Computed values

Q: What does revPBE give for Na2Be4(B2O5)(BO3)2 (space group P1)?
A: The atomic volume is 10.2 A^3/atom.

When InSb (F-43m) is measured, the volume is 33.85 Å³/atom (diffraction).
Task: estimate the B3LYP result for zinc-blende InSb (space group F-43m).
Answer: atomic volume 37.0 A^3/atom

Q: What does DFT-HSE06 give for 211 MAX phase AlNb2C?
A: The atomic volume is 14.4 A^3/atom.

Task: estimate the PBE0 result for Ni2TaAl (space group Fm-3m).
Answer: atomic volume 13.1 A^3/atom

Experiment gives SrBi2O6 (P-31m) a volume of 15.77 Å³/atom (diffraction).
Q: What does HSE06+D3 give for the strontium bismuth oxide SrBi2O6 (space group No. 162)?
A: The atomic volume is 15.4 A^3/atom.

Experimentally, Mg10Si3O18H4 (Pnn2) has a volume of 8.94 Å³/atom (diffraction).
Q: What does optB86b-vdW give for Mg10Si3O18H4 (space group No. 34)?
A: The atomic volume is 9.0 A^3/atom.

In the lab, Re2O7 (P212121) shows a volume of 14.38 Å³/atom (diffraction).
Task: estimate the revTPSS result for Re2O7 (space group P212121) (remark: it relaxed far from the starting structure).
Answer: atomic volume 17.7 A^3/atom

Experiment gives NaBa2Cu3S5 (C2/m) a volume of 21.12 Å³/atom (150 K, diffraction).
Task: estimate the rVV10 result for the sodium barium copper sulfide NaBa2Cu3S5 (space group No. 12).
Answer: atomic volume 21.8 A^3/atom

Task: estimate the DFT (LDA) result for cubic Laves phase Al2La.
Answer: atomic volume 21.3 A^3/atom

When Pb5Ge3O11 (P3) is measured, the volume is 16.95 Å³/atom (298 K, diffraction).
Task: estimate the DFT-r2SCAN result for Pb5Ge3O11 (space group No. 143).
Answer: atomic volume 17.3 A^3/atom

Experimentally, TiPbO3 (P4mm) has a volume of 12.67 Å³/atom (158 K, diffraction).
Q: What does r2SCAN+D3 give for tetragonal TiPbO3?
A: The atomic volume is 12.7 A^3/atom.

Experiment gives TaCl4 (C2/m) a volume of 24.57 Å³/atom (diffraction).
Task: estimate the revPBE+D3 result for the tantalum chloride TaCl4 (space group No. 12).
Answer: atomic volume 24.0 A^3/atom

As measured, CsI (Pm-3m) has a volume of 47.62 Å³/atom (diffraction).
Task: estimate the DFT-r2SCAN result for CsCl-type CsI.
Answer: atomic volume 49.0 A^3/atom

Experiment gives Mo (Im-3m) a volume of 15.58 Å³/atom (diffraction).
Task: estimate the BLYP result for Mo.
Answer: atomic volume 16.4 A^3/atom

Q: What does DFT-r2SCAN give for the scandium silicide Sc5Si3 (space group No. 193)?
A: The atomic volume is 19.6 A^3/atom.

When Pb2Nb2O15Se4 (C2/c) is measured, the volume is 15.45 Å³/atom (293 K, diffraction).
Q: What does DFT-PBE give for Pb2Nb2O15Se4 (space group No. 15)?
A: The atomic volume is 16.6 A^3/atom.

Experimentally, Ta2Mg4O9 (P-3c1) has a volume of 10.82 Å³/atom (diffraction).
Q: What does r2SCAN0 give for corundum-type Ta2Mg4O9?
A: The atomic volume is 10.6 A^3/atom.

Experiment gives CuP2 (P21/c) a volume of 16.14 Å³/atom (diffraction).
Task: estimate the HSE06+D3 result for the copper phosphide CuP2 (space group No. 14).
Answer: atomic volume 15.4 A^3/atom

Experiment gives GaCuS2 (I-42d) a volume of 18.72 Å³/atom (diffraction).
Q: What does rev-vdW-DF2 give for chalcopyrite GaCuS2 (space group No. 122)?
A: The atomic volume is 18.9 A^3/atom.

When AuTi (Pm-3m) is measured, the volume is 17.23 Å³/atom (diffraction).
Task: estimate the optB88-vdW result for B11 AuTi.
Answer: atomic volume 17.1 A^3/atom

When NiBa3Sb2O9 (P63mc) is measured, the volume is 14.15 Å³/atom (diffraction).
Q: What does HSE06+D3 give for 6H-B NiBa3Sb2O9?
A: The atomic volume is 13.5 A^3/atom.

When CuO (C2/c) is measured, the volume is 10.13 Å³/atom (diffraction).
Task: estimate the MS2 result for monoclinic CuO (space group C2/c).
Answer: atomic volume 10.8 A^3/atom

When ErPO4 (I41/amd) is measured, the volume is 11.73 Å³/atom (diffraction).
Task: estimate the r2SCANh result for xenotime ErPO4.
Answer: atomic volume 11.6 A^3/atom

Task: estimate the DFT-r2SCAN result for tetragonal BaC2 (space group I4/mmm).
Answer: atomic volume 23.1 A^3/atom

Experimentally, Tl2O3 (Ia-3) has a volume of 14.62 Å³/atom (diffraction).
Q: What does HSE06+D3 give for the thallium oxide Tl2O3 (space group No. 206)?
A: The atomic volume is 14.3 A^3/atom.

Task: estimate the PBE+U result for Ag2WO4 (space group Pnn2).
Answer: atomic volume 14.4 A^3/atom

As measured, TbFeO3 (Pnma) has a volume of 11.39 Å³/atom (diffraction).
Q: What does PBE0 give for the terbium iron oxide TbFeO3 (space group No. 62)?
A: The atomic volume is 11.3 A^3/atom.

Experiment gives SnO2 (P42/mnm) a volume of 11.92 Å³/atom (diffraction).
Q: What does BEEF-vdW give for rutile SnO2 (space group P42/mnm)?
A: The atomic volume is 12.7 A^3/atom.

When CdCs2Ge3S8 (P212121) is measured, the volume is 28.32 Å³/atom (293 K, diffraction).
Task: estimate the DFT-r2SCAN result for CdCs2Ge3S8 (space group No. 19).
Answer: atomic volume 29.9 A^3/atom

When SnCoCu2S4 (I-42m) is measured, the volume is 19.63 Å³/atom (diffraction).
Task: estimate the revPBE result for stannite SnCoCu2S4.
Answer: atomic volume 20.2 A^3/atom

In the lab, Ba3Ta2Se9 (P21/c) shows a volume of 28.37 Å³/atom (273 K, diffraction).
Task: estimate the optB86b-vdW result for the barium tantalum selenide Ba3Ta2Se9 (space group No. 14).
Answer: atomic volume 28.1 A^3/atom

Experimentally, PbO2 (P42/mnm) has a volume of 13.88 Å³/atom (diffraction).
Task: estimate the RPBE result for plattnerite (PbO2).
Answer: atomic volume 15.3 A^3/atom